First-principles data

Within DFT (PBEsol), Mg2Sc3AlO8 [R-3m] is found to have a single-crystal elastic constant C33 of 286.6 GPa, a single-crystal elastic constant C44 of 69.90 GPa, a Poisson's ratio (Voigt–Reuss–Hill average) of 0.287, a polycrystalline longitudinal elastic wave velocity v_l of 8.604 km s⁻¹, a transverse sound velocity v_t of the polycrystalline aggregate of 4.699 km s⁻¹ and a Debye temperature Θ_D from the average sound velocity of 695.9 K.

ZrNbCGa [P-3m1, trigonal] was studied in DFT (PBEsol), where its single-crystal elastic constant C33 equals 265.4 GPa, its single-crystal elastic constant C44 equals 116.2 GPa, its Poisson's ratio (Voigt–Reuss–Hill average) equals 0.225, its polycrystalline longitudinal elastic wave velocity v_l equals 6.527 km s⁻¹, its transverse sound velocity v_t of the polycrystalline aggregate equals 3.887 km s⁻¹ and its Debye temperature Θ_D from the average sound velocity equals 515.7 K.

HfZrN2O [I4mm, tetragonal] was studied in DFT (PBEsol), where its single-crystal elastic constant C33 equals 277.8 GPa, its single-crystal elastic constant C44 equals 18.71 GPa, its Poisson's ratio (Voigt–Reuss–Hill average) equals 0.384, its polycrystalline longitudinal elastic wave velocity v_l equals 5.997 km s⁻¹, its transverse sound velocity v_t of the polycrystalline aggregate equals 2.603 km s⁻¹ and its Debye temperature Θ_D from the average sound velocity equals 338.4 K.

Within DFT-LDA, Be5Ti intermetallic [P6/mmm, hexagonal] is found to have a single-crystal elastic constant C33 of 317.6 GPa, a single-crystal elastic constant C44 of 176.1 GPa, a Poisson's ratio (Voigt–Reuss–Hill average) of 0.119, a polycrystalline longitudinal elastic wave velocity v_l of 10.72 km s⁻¹, a transverse sound velocity v_t of the polycrystalline aggregate of 7.049 km s⁻¹ and a Debye temperature Θ_D from the average sound velocity of 1105 K.

Zr2TiCu [P42/mmc] was studied in DFT (PBEsol), where its single-crystal elastic constant C33 equals 200.7 GPa, its single-crystal elastic constant C44 equals 27.74 GPa, its Poisson's ratio (Voigt–Reuss–Hill average) equals 0.340, its polycrystalline longitudinal elastic wave velocity v_l equals 5.007 km s⁻¹, its transverse sound velocity v_t of the polycrystalline aggregate equals 2.466 km s⁻¹ and its Debye temperature Θ_D from the average sound velocity equals 314.9 K.

Within r2SCAN meta-GGA, AgLaF4 [P4/mmm] is found to have a single-crystal elastic constant C33 of 92.37 GPa, a single-crystal elastic constant C44 of 15.14 GPa, a Poisson's ratio (Voigt–Reuss–Hill average) of 0.353, a polycrystalline longitudinal elastic wave velocity v_l of 4.363 km s⁻¹, a transverse sound velocity v_t of the polycrystalline aggregate of 2.079 km s⁻¹ and a Debye temperature Θ_D from the average sound velocity of 277.1 K.

Within DFT (PBEsol), indium aluminum arsenide (InAl2As3) [I-4m2, tetragonal] is found to have a single-crystal elastic constant C33 of 94.99 GPa, a single-crystal elastic constant C44 of 44.55 GPa, a Poisson's ratio (Voigt–Reuss–Hill average) of 0.280, a Vickers hardness predicted by an empirical model of 5.185 GPa, a polycrystalline longitudinal elastic wave velocity v_l of 5.030 km s⁻¹ and a transverse sound velocity v_t of the polycrystalline aggregate of 2.782 km s⁻¹.

ZnGeSe3 [R-3, rhombohedral] was studied in DFT-LDA (remark: doubtful: it relaxed to a cell whose proportions differ from the given one's by over 8%), where its single-crystal elastic constant C33 equals 35.27 GPa, its single-crystal elastic constant C44 equals 4.50 GPa and its Poisson's ratio (Voigt–Reuss–Hill average) equals 0.340.

TaGaAl2 intermetallic [I4/mmm, tetragonal] was studied in HSE06 hybrid DFT, where its single-crystal elastic constant C33 equals 310.1 GPa, its single-crystal elastic constant C44 equals 105.6 GPa, its Poisson's ratio (Voigt–Reuss–Hill average) equals 0.189, its polycrystalline longitudinal elastic wave velocity v_l equals 6.051 km s⁻¹, its transverse sound velocity v_t of the polycrystalline aggregate equals 3.749 km s⁻¹ and its Debye temperature Θ_D from the average sound velocity equals 491.5 K.

Within r2SCAN meta-GGA, magnesium nitride (Mg3N2) [P63/mmc, hexagonal] is found to have a single-crystal elastic constant C33 of 226.7 GPa, a single-crystal elastic constant C44 of 92.13 GPa, a Poisson's ratio (Voigt–Reuss–Hill average) of 0.223, a polycrystalline longitudinal elastic wave velocity v_l of 9.191 km s⁻¹, a transverse sound velocity v_t of the polycrystalline aggregate of 5.485 km s⁻¹ and a Debye temperature Θ_D from the average sound velocity of 779.5 K.

Within HSE06 hybrid DFT, BaRh3B2 [P6/mmm] is found to have a single-crystal elastic constant C33 of 425.2 GPa, a single-crystal elastic constant C44 of 86.80 GPa, a Poisson's ratio (Voigt–Reuss–Hill average) of 0.267, a polycrystalline longitudinal elastic wave velocity v_l of 5.986 km s⁻¹, a transverse sound velocity v_t of the polycrystalline aggregate of 3.375 km s⁻¹ and a Debye temperature Θ_D from the average sound velocity of 465.4 K.

Within DFT (PBEsol), NaGaPH [P3m1, trigonal] is found to have a single-crystal elastic constant C33 of 39.26 GPa, a single-crystal elastic constant C44 of 20.39 GPa, a Poisson's ratio (Voigt–Reuss–Hill average) of 0.215, a polycrystalline longitudinal elastic wave velocity v_l of 5.013 km s⁻¹, a transverse sound velocity v_t of the polycrystalline aggregate of 3.020 km s⁻¹ and a Debye temperature Θ_D from the average sound velocity of 386.2 K.

silver indium telluride (AgInTe2) [R-3m, rhombohedral] was studied in DFT (PBEsol), where its single-crystal elastic constant C33 equals 85.60 GPa, its single-crystal elastic constant C44 equals 32.05 GPa, its Poisson's ratio (Voigt–Reuss–Hill average) equals 0.324, its polycrystalline longitudinal elastic wave velocity v_l equals 3.541 km s⁻¹, its transverse sound velocity v_t of the polycrystalline aggregate equals 1.807 km s⁻¹ and its Debye temperature Θ_D from the average sound velocity equals 203.3 K. As measured, AgInTe2 (I-42d) has a longitudinal speed of sound of 3.12 km/s (at room temperature, by ultrasonic pulse-echo, on a polycrystal) and a Debye temperature of 155.9 K (extrapolated to 0 K). As measured, AgInTe2 (diamond-like, I-42d) has a transverse speed of sound of 1.516 km/s (ceramic, ultrasonic resonance interference).

Within DFT (PBEsol), V3Mo5 intermetallic [P4/mmm, tetragonal] is found to have a single-crystal elastic constant C33 of 443.3 GPa, a single-crystal elastic constant C44 of 71.08 GPa, a Poisson's ratio (Voigt–Reuss–Hill average) of 0.330, a polycrystalline longitudinal elastic wave velocity v_l of 6.445 km s⁻¹, a transverse sound velocity v_t of the polycrystalline aggregate of 3.246 km s⁻¹ and a Debye temperature Θ_D from the average sound velocity of 445.9 K.

Hf4Ru [I4/m] was studied in DFT (PBEsol), where its single-crystal elastic constant C33 equals 230.6 GPa, its single-crystal elastic constant C44 equals 68.50 GPa, its Poisson's ratio (Voigt–Reuss–Hill average) equals 0.302, its polycrystalline longitudinal elastic wave velocity v_l equals 3.912 km s⁻¹, its transverse sound velocity v_t of the polycrystalline aggregate equals 2.085 km s⁻¹ and its Debye temperature Θ_D from the average sound velocity equals 258.2 K.

hafnium titanium carbide (HfTi2C3) [P3m1, trigonal] was studied in DFT (PBEsol), where its single-crystal elastic constant C33 equals 237.4 GPa, its single-crystal elastic constant C44 equals 20.90 GPa, its Poisson's ratio (Voigt–Reuss–Hill average) equals 0.422, its polycrystalline longitudinal elastic wave velocity v_l equals 5.727 km s⁻¹, its transverse sound velocity v_t of the polycrystalline aggregate equals 2.104 km s⁻¹ and its Debye temperature Θ_D from the average sound velocity equals 296.8 K.

Ta2Si [I4/mcm] was studied in r2SCAN meta-GGA, where its single-crystal elastic constant C33 equals 360.0 GPa, its single-crystal elastic constant C44 equals 140.9 GPa, its Poisson's ratio (Voigt–Reuss–Hill average) equals 0.278, its polycrystalline longitudinal elastic wave velocity v_l equals 5.373 km s⁻¹, its transverse sound velocity v_t of the polycrystalline aggregate equals 2.981 km s⁻¹ and its Debye temperature Θ_D from the average sound velocity equals 392.0 K.

hafnium vanadium carbide (HfV2C3) [P-3m1, trigonal] was studied in DFT (PBEsol), where its single-crystal elastic constant C33 equals 555.9 GPa, its single-crystal elastic constant C44 equals 235.4 GPa, its isotropically averaged Drude plasma energy equals 3.834 eV, its basal-plane Drude plasma energy ħω_p equals 3.915 eV, its intraband plasma frequency ω_p (E ∥ c) equals 3.668 eV and its ρ_0λ averaged over transport directions equals 14.54 10⁻¹⁶ Ω m².

barium zirconium tin oxide (Ba2ZrSnO6) [P4/mmm, tetragonal] was studied in DFT (PBEsol), where its single-crystal elastic constant C33 equals 308.4 GPa, its single-crystal elastic constant C44 equals 89.32 GPa, its Poisson's ratio (Voigt–Reuss–Hill average) equals 0.245, its polycrystalline longitudinal elastic wave velocity v_l equals 6.527 km s⁻¹, its transverse sound velocity v_t of the polycrystalline aggregate equals 3.792 km s⁻¹ and its Debye temperature Θ_D from the average sound velocity equals 516.0 K.

Within r²SCAN+rVV10, ordered TiS0.5Se0.5Te [P3m1, trigonal] is found to have a single-crystal elastic constant C33 of 34.06 GPa, a single-crystal elastic constant C44 of 9.64 GPa and a Poisson's ratio (Voigt–Reuss–Hill average) of 0.246.

SrMgAu2In2 intermetallic [P-3m1, trigonal] was studied in HSE06 hybrid DFT, where its single-crystal elastic constant C33 equals 68.49 GPa, its single-crystal elastic constant C44 equals 18.06 GPa, its Poisson's ratio (Voigt–Reuss–Hill average) equals 0.348, its polycrystalline longitudinal elastic wave velocity v_l equals 3.105 km s⁻¹, its transverse sound velocity v_t of the polycrystalline aggregate equals 1.497 km s⁻¹ and its Debye temperature Θ_D from the average sound velocity equals 172.6 K.

Within DFT (PBEsol), hafnium tantalum gallium carbide (HfTaGaC) [P-3m1, trigonal] is found to have a single-crystal elastic constant C33 of 295.6 GPa, a single-crystal elastic constant C44 of 131.3 GPa, a Poisson's ratio (Voigt–Reuss–Hill average) of 0.223, a polycrystalline longitudinal elastic wave velocity v_l of 5.242 km s⁻¹, a transverse sound velocity v_t of the polycrystalline aggregate of 3.129 km s⁻¹ and a Debye temperature Θ_D from the average sound velocity of 419.1 K.

Within DFT (PBEsol), SrNbIr2Al intermetallic [I-4m2, tetragonal] is found to have a single-crystal elastic constant C33 of 198.9 GPa, a single-crystal elastic constant C44 of 36.21 GPa, an isotropically averaged Drude plasma energy of 3.171 eV, a basal-plane Drude plasma energy ħω_p of 3.224 eV, an intraband plasma frequency ω_p (E ∥ c) of 3.060 eV and a ρ_0λ averaged over transport directions of 16.36 10⁻¹⁶ Ω m².

scandium zinc germanide (Sc3Zn2Ge) [P-3m1, trigonal] was studied in DFT (PBEsol), where its single-crystal elastic constant C33 equals 178.2 GPa, its single-crystal elastic constant C44 equals 37.77 GPa, its Poisson's ratio (Voigt–Reuss–Hill average) equals 0.279, its polycrystalline longitudinal elastic wave velocity v_l equals 5.306 km s⁻¹, its transverse sound velocity v_t of the polycrystalline aggregate equals 2.940 km s⁻¹ and its Debye temperature Θ_D from the average sound velocity equals 373.1 K.

Within DFT (PBEsol), Sc2Ag3 intermetallic [I4/mmm, tetragonal] is found to have a single-crystal elastic constant C33 of 135.8 GPa, a single-crystal elastic constant C44 of 49.71 GPa and a Poisson's ratio (Voigt–Reuss–Hill average) of 0.342.

Rb2Ca2SbBi [P4mm, tetragonal] was studied in HISS+SOC, where its single-crystal elastic constant C33 equals 29.13 GPa, its single-crystal elastic constant C44 equals 6.54 GPa, its Poisson's ratio (Voigt–Reuss–Hill average) equals 0.270, its polycrystalline longitudinal elastic wave velocity v_l equals 2.865 km s⁻¹, its transverse sound velocity v_t of the polycrystalline aggregate equals 1.609 km s⁻¹ and its Debye temperature Θ_D from the average sound velocity equals 153.1 K.

indium aluminum arsenide (InAl5As6) [R3, rhombohedral] was studied in DFT (PBEsol), where its single-crystal elastic constant C33 equals 140.5 GPa, its single-crystal elastic constant C44 equals 29.07 GPa, its Poisson's ratio (Voigt–Reuss–Hill average) equals 0.279, its Vickers hardness predicted by an empirical model equals 5.399 GPa, its polycrystalline longitudinal elastic wave velocity v_l equals 5.348 km s⁻¹ and its transverse sound velocity v_t of the polycrystalline aggregate equals 2.959 km s⁻¹.

Within vdW-DF2, thallium magnesium aluminum chloride (TlMgAlCl6) [P312, trigonal] is found to have a single-crystal elastic constant C33 of 22.37 GPa, a single-crystal elastic constant C44 of 10.00 GPa, a Poisson's ratio (Voigt–Reuss–Hill average) of 0.315, a polycrystalline longitudinal elastic wave velocity v_l of 3.453 km s⁻¹, a transverse sound velocity v_t of the polycrystalline aggregate of 1.793 km s⁻¹ and a Debye temperature Θ_D from the average sound velocity of 195.9 K.

cesium calcium scandium fluoride (CsCaScF6) [P-6, hexagonal] was studied in HSE06 hybrid DFT, where its single-crystal elastic constant C33 equals 171.5 GPa, its single-crystal elastic constant C44 equals 38.00 GPa, its Poisson's ratio (Voigt–Reuss–Hill average) equals 0.346, its polycrystalline longitudinal elastic wave velocity v_l equals 4.862 km s⁻¹, its transverse sound velocity v_t of the polycrystalline aggregate equals 2.357 km s⁻¹ and its Debye temperature Θ_D from the average sound velocity equals 326.9 K.

niobium vanadium ruthenium nitride (NbV2RuN4) [P3m1, trigonal] was studied in DFT (PBEsol), where its single-crystal elastic constant C33 equals 763.3 GPa, its single-crystal elastic constant C44 equals 195.5 GPa, its Poisson's ratio (Voigt–Reuss–Hill average) equals 0.266, its polycrystalline longitudinal elastic wave velocity v_l equals 8.687 km s⁻¹, its transverse sound velocity v_t of the polycrystalline aggregate equals 4.908 km s⁻¹ and its Debye temperature Θ_D from the average sound velocity equals 773.2 K.

Within DFT (PBEsol), Ti2HfMo2 [R-3m] is found to have a single-crystal elastic constant C33 of 260.0 GPa, a single-crystal elastic constant C44 of 61.94 GPa, an isotropically averaged Drude plasma energy of 4.071 eV, a basal-plane Drude plasma energy ħω_p of 3.500 eV, an intraband plasma frequency ω_p (E ∥ c) of 5.020 eV and a ρ_0λ averaged over transport directions of 9.559 10⁻¹⁶ Ω m².

Hf4NiCu [P4/mmm] was studied in DFT (PBEsol), where its single-crystal elastic constant C33 equals 182.0 GPa, its single-crystal elastic constant C44 equals 70.64 GPa, its Poisson's ratio (Voigt–Reuss–Hill average) equals 0.307, its polycrystalline longitudinal elastic wave velocity v_l equals 4.082 km s⁻¹, its transverse sound velocity v_t of the polycrystalline aggregate equals 2.155 km s⁻¹ and its Debye temperature Θ_D from the average sound velocity equals 275.2 K.